When NaLaIn2I6 [R3, no. 146] (-4.5% uniaxial strain along [0001], other dimensions held) is calculated with HSE06, the calculated smallest direct gap is 3.541 eV, the hole mass (harmonic mean over directions) is 1.373 m_e, the energy relative to the unstrained cell is 4.166 meV/atom and the uniaxial stress, positive in tension is -0.652 GPa.
We ran HSE06 on orthorhombic cadmium titanate [Pnma, no. 62] (-1.6% uniaxial strain along [001]) and found that its calculated smallest direct gap is 3.715 eV and its median energy of the optical transitions is 6.978 eV. Measurements on unstrained CdTiO3 (Pnma) find a band gap of 2.8 eV (powder, diffuse reflectance).
We ran r²SCANh on LiH3O2 [C2/m] and found that its calculated smallest direct gap is 6.697 eV.
When Ge2SiN4 [I-42d] is calculated with GW (G₀W₀@r²SCAN), the calculated smallest direct gap is 4.677 eV and the median energy of the optical transitions is 10.98 eV.